DFT results

DFT (PBEsol) run on Co2PtNi (space group Pmma), at 8 GPa finished: calculated E_g = 0.0 eV
rVV10+SOC run on Mo2Pt2Se5Te3 (space group P3m1) finished: calculated E_g = 0.0 eV
GW (G0W0@r2SCAN) run on zinc-blende SiSn finished: calculated E_g = 1.1 eV
HSE06+D3(BJ) run on C14H4S12 (space group P-1), at 6 GPa finished: calculated E_g = 1.5 eV
DFT-LDA run on SnTe (tin telluride) (space group Pnma), +3.6% shear strain between [010] and [001] (remark: doubtful: the gap is so narrow that the bands may be crossed or inverted) finished: calculated E_g = 0.1 eV [experimental value: unstrained SnTe (Fm-3m): band gap 0.18 eV]
HSE06+D3 run on C18H14O2Se2 (space group P-1), -1.5% biaxial strain in the (001) plane finished: calculated E_g = 1.3 eV
vdW-DF-cx run on PbCdZn2Se4 (space group P3m1) finished: calculated E_g = 1.1 eV
B3PW91 run on HfZrMo4O16 (space group C2) finished: calculated E_g = 4.6 eV
HSE12s run on ZnCd5Se3Te3 (space group Pm) finished: calculated E_g = 1.1 eV
TASK run on Ga2Al3N5 (space group Imm2) finished: calculated E_g = 4.4 eV [experimental value: Ga2Al3N5 (alloy, P63mc): band gap 5.0 eV (film, 10 K, band-edge photoluminescence peak)]
HSE06 hybrid DFT run on Lu2Pb2O7 (space group Fd-3m), on the lattice of Lu2Ru2O7 finished: calculated E_g = 3.0 eV
DFT-LDA run on UAgP2 (space group I4/mmm) finished: calculated E_g = 0.0 eV
HSE06 hybrid DFT run on TaNbW2Se6Te2 (space group P3m1) finished: calculated E_g = 0.0 eV
DFT (PBEsol) run on Ge3Si6C (space group R3m) finished: calculated E_g = 0.0 eV
r2SCAN meta-GGA run on ScPd5Al4 (space group P4/mmm) finished: calculated E_g = 0.0 eV
optB88-vdW run on TaNb3Co4P4 (space group Pm), at 3 GPa finished: calculated E_g = 0.0 eV
r2SCAN meta-GGA run on Ag2Zn3In3 (space group R32), on the lattice of Ag2Zn3Al3 finished: calculated E_g = 0.0 eV
r2SCAN meta-GGA run on Ga6PAs5 (space group Cm), -2% biaxial strain in the (010) plane finished: calculated E_g = 1.2 eV
DFT (PBEsol) run on LiCu7O4 (space group C2/m) finished: calculated E_g = 1.0 eV
DFT (PBEsol) run on Ta3MoN2 (space group P3m1), +3% biaxial strain in the (0001) plane finished: calculated E_g = 0.0 eV
B3LYP run on Mg3Sn3Se2Te4 (space group C2/m), +3% uniaxial strain along [001] finished: calculated E_g = 0.8 eV
HSEsol run on Hf5Mn4Cu (space group P4/mmm), -1.2% uniaxial strain along [110] finished: calculated E_g = 0.0 eV
r2SCANh run on PbSeS (space group P2/m) finished: calculated E_g = 1.0 eV
HSE06 hybrid DFT run on Rb2MnFeC6N6 (space group Fm-3m), on the lattice of Cs2MnFeC6N6 (remark: doubtful: a control may not isolate what it is meant to, or may not be quite as described) finished: calculated E_g = 2.0 eV
HSE06 hybrid DFT run on TlGaF6 (space group R-3) finished: calculated E_g = 4.9 eV
DFT (PBEsol) run on alpha-magnesium sesquicarbide, at 12 GPa finished: calculated E_g = 1.4 eV
PBEsol+D3(BJ) run on Ga2Al4P3Sb3 (space group P-4m2), -1.2% biaxial strain in the (001) plane finished: calculated E_g = 0.4 eV
DFT (PBEsol) run on RhZn7 (space group Fm-3m) finished: calculated E_g = 0.0 eV
HSE06 hybrid DFT run on La8Sc2Sb2SeS3 (space group C2/m) finished: calculated E_g = 0.0 eV
HSE06 hybrid DFT run on Mg2AgO6I (space group R3), R3 order with 62% unlike pairs finished: calculated E_g = 0.0 eV
MS1 run on HfAlS2 (space group R-3m), on the lattice of HfInS2 finished: calculated E_g = 0.0 eV
HSE06 hybrid DFT run on SrLaO4 (space group Cm) finished: calculated E_g = 0.0 eV